Calculated properties

O9SnSr3Zr2 (space group P4/mmm, tetragonal); SevenNet-l3i5 (machine-learned potential) (remark: without LO-TO splitting); top zone-centre optical mode: 743 cm-1
O10Ta3V (space group Pm, monoclinic), biaxial ε∥ = +2%, (001) plane; PBE0; computed minimum direct energy gap: 3.707 eV
hexagonal cadmium selenide; DFT (PBE); G_Hill: 14.59 GPa; E_VRH: 39.51 GPa; C11: 65.83 GPa; C12: 37.88 GPa; C13: 31.16 GPa; vs measured: shear modulus 15.3 GPa, Young's modulus 42 GPa, C11 74.1 GPa (hexagonal, single crystal, constant electric field), C12 45.2 GPa (single crystal, 298 K), C13 39.3 GPa (at room temperature, on a single crystal)
Fe3GaBi (space group R-3m); PET-OMat-S (machine-learned potential); bulk modulus B0: 87 GPa
hexagonal boron nitride, under biaxial strain of +2% in the (0001) plane, other dimensions fixed; DFT-LDA; me*: 0.50 m0
C4HfSi2Ti (space group P3m1, trigonal); PET-OMAD-S (machine-learned potential); cell volume per atom: 12.3 Å³ per atom
O5TaV (space group P21/m, monoclinic); DFT (r2SCAN); minimum first-shell coordination distance d_min of Ta: 1.858 angstrom; maximum first-shell Ta–neighbour separation r_max: 2.237 angstrom
MoS3Se5W3 (space group P3m1, trigonal), biaxial ε∥ = -2.4%, (0001) plane; CHGNet 0.3.0+D3(BJ) (machine-learned potential); cell volume per atom: 18.4 Å³ per atom
CaMgO2 (space group R-3m, rhombohedral), biaxial ε∥ = +1%, (11-20) plane; DFT (PBEsol); me*: 0.36 m0
ScInO3 (space group R3c), +0.75% biaxial strain in the (10-10) plane; DFT (PBE); hole effective mass (harmonic mean over directions): 1.755 m0
H3LuO3 (space group P63, hexagonal), under biaxial strain of +3% in the (11-20) plane, other dimensions fixed; DFT (PBEsol) (remark: doubtful: a control may not isolate what it is meant to, or may not be quite as described); hole effective mass (harmonic mean over directions): 1.011 m0
C2NbTaV (space group R3m, rhombohedral), uniaxial strain ∥ [0001]: +1.5%; MS2; computed energy band gap: 0.00 eV
cubic strontium titanate (space group Pm-3m, cubic); hybrid DFT (HSE06); computed minimum direct energy gap: 3.637 eV; vs measured: smallest direct gap 3.75 eV (cubic perovskite)
CeCu2LaSn2 (space group P-3m1, trigonal), biaxial ε∥ = -1.5%, (11-20) plane; DFT (PBE); length of lattice vector a: 4.545 angstrom; cell length c: 7.913 angstrom; ρ: 7.456 g/cm3; average nearest-neighbor distance ⟨dNN⟩: 2.830 angstrom; minimum first-shell coordination distance d_min of La: 3.338 angstrom; maximum first-shell La–neighbour separation r_max: 3.425 angstrom
CN2Zr3 (space group P-3m1, trigonal), uniaxial strain ∥ [1-100]: +2.25%; DFT (PBE); electronic DOS in a window of about ±0.2 eV centered on the Fermi energy: 0.296 states/eV per atom
Bi2FeO6Ru (space group R3, rhombohedral), uniaxial strain ∥ [0001]: +3%; SevenNet-l3i5 (machine-learned potential); strain energy per atom: 2.241 meV per atom; uniaxial stress σ (positive in tension): 1.891 GPa